Computed values

| Formula | Space group | Theory | Bulk elastic modulus [GPa] | observed |
|---|---|---|---|---|
| γ-Ge3N4 | Fd-3m | PBEsol | 234 | bulk modulus = 254 GPa (room-temperature compression curve) |